Calculated properties

r2SCAN run on AlKSeTe (space group I2_12_12_1), +3.6% uniaxial strain along [010] finished: strain energy = 5.034 meV per atom, axial stress under uniaxial loading (tensile positive) = 1.376 GPa
HSE06 run on C2CdNiO6 (space group R-3), +2% biaxial strain in the (0001) plane, other dimensions held finished: minimum optical phonon frequency ω_min at the Γ point (imaginary modes negative) = 128.2 1/cm
SevenNet-l3i5 (machine-learned potential) run on Ta2ZnAl (space group I4/mmm) finished: minimum optical phonon frequency ω_min at the Γ point (imaginary modes negative) = 96.33 1/cm
TPSS run on InO4W (space group Cmmm), +3% biaxial strain in the (001) plane finished: DOS near EF (about ±0.2 eV) = 0.199 states/eV per atom, strain energy = 18.63 meV per atom, average in-plane stress (tensile positive) = 8.264 GPa
PET-OMat-S (machine-learned potential) run on Br6Cs2IrLi (space group P-3m1) finished: minimum optical phonon frequency ω_min at the Γ point (imaginary modes negative) = 33.65 1/cm
PBEsol run on IrPt3Si2 (space group Cm) (remark: doubtful: it relaxed to a cell whose proportions differ from the given one's by over 8%) finished: ΔHf = -0.7 eV per atom
HSE06 run on Br3Pb (space group C2/m), +2.25% shear strain between [100] and [010] finished: theoretical Eg = 2.8 eV
r2SCAN run on Zn4Si (space group I-42m), on the lattice of Au4Si finished: ρλ along the c-axis = 7.818 10⁻¹⁶ Ω m²
r2SCAN run on F4O2Rb2Te (space group I4/m), -1.6% uniaxial strain along [001] finished: average transverse strain = 0.415 %
r²SCAN+rVV10+SOC run on Ag5CuHf6 (space group Cmm2) finished: DOS near EF (about ±0.4 eV) = 0.489 states/eV per atom
r2SCAN run on Sn2CN4 (space group Aea2), +2.4% uniaxial strain along [001] (remark: without LO-TO splitting) finished: top zone-centre optical mode = 2184 1/cm
HSE06 run on ClGeI (space group Pnma), on the lattice of SnClI finished: theoretical Eg = 2.9 eV
r2SCAN run on Sc2NiPd (space group P4/mmm) (remark: doubtful: differences from other cells or methods may come from unequal k-meshes, smearings or other settings; without LO-TO splitting) finished: top zone-centre optical mode = 271 1/cm
GFN1-xTB (tight binding) run on 4H-CSi, at 15 GPa finished: cell volume per atom = 11 Å3/atom; vs experimental value: CSi (R3m) at ambient pressure: volume = 10.35 Å³/atom (diffraction)
r²SCAN+rVV10 run on GeNi2S4 (space group I-42m) finished: cell volume per atom = 18 Å3/atom
GFN1-xTB (tight binding) run on ordered Ga0.4Al0.6P (space group I-4m2) finished: cell volume per atom = 22 Å3/atom
LAK run on PbLaAgSeTe2 (space group Cmcm) (remark: doubtful: it includes the strain energy of another functional's geometry) finished: ΔHf = -1.0 eV per atom
SevenNet-l3i5 (machine-learned potential) run on Ag2CoCuN2Sr4 (space group I4/mmm) finished: minimum optical phonon frequency ω_min at the Γ point (imaginary modes negative) = 30.70 1/cm
PBEsol run on ZnAt2 (space group I-42d) finished: total (electronic + ionic) dielectric constant = 8
rSCAN run on PSeTe (space group C2/m) finished: DOS near EF (about ±0.2 eV) = 0.078 states/eV per atom
PBEsol run on Al3RhTi2 (space group P3m1) (remark: doubtful) finished: ρλ along the c-axis = 95.48 10⁻¹⁶ Ω m²
PBEsol+DMFT run on O6ScV3 (space group R3) finished: largest persistent d-electron local moment in the paramagnet = 1.917 μB, max. d-shell μ_inst = 2.144 μB
PBEsol run on Ga2In2AlN5 (space group R-3m) finished: bulk modulus B0 = 211 GPa
r2SCAN run on W (space group Pm-3n), +1.5% biaxial strain in the (001) plane finished: minimum optical phonon frequency ω_min at the Γ point (imaginary modes negative) = 94.54 1/cm
PET-MAD-S 1.6 (machine-learned potential) run on ordered Mg0.2Hg0.8Se (space group I-4m2) finished: C44 = 20.42 GPa, ν (Hill average) = 0.370, isotropic aggregate VP = 3.025 km s⁻¹, shear sound speed (polycrystalline) = 1.374 km s⁻¹, Debye characteristic temperature from elastic data = 150.0 K
HISS+SOC run on BaPdZn2Ga (space group Imm2), at 2 GPa finished: theoretical Eg = 0.0 eV
MN12-SX run on InGa2 (space group Fd-3m), on the lattice of MgGa2 finished: theoretical Eg = 0.0 eV
rev-vdW-DF2 run on Cu2GeSiSr (space group I4mm) finished: theoretical Eg = 0.0 eV
r2SCAN run on CaAl2La (space group Fm-3m) finished: cell volume per atom = 27 Å3/atom
LAK run on TiSi2-type Ge2Ti (remark: doubtful: it includes the strain energy of another functional's geometry) finished: ΔHf = -0.3 eV per atom
HISS run on BV (space group Pnma) finished: cell volume per atom = 9 Å3/atom; vs experimental value: BV (Cmcm): volume = 9.16 Å³/atom (295 K, diffraction)
r2SCAN run on AuMg4Rh (space group P4/mmm) finished: ρλ along the c-axis = 17.16 10⁻¹⁶ Ω m²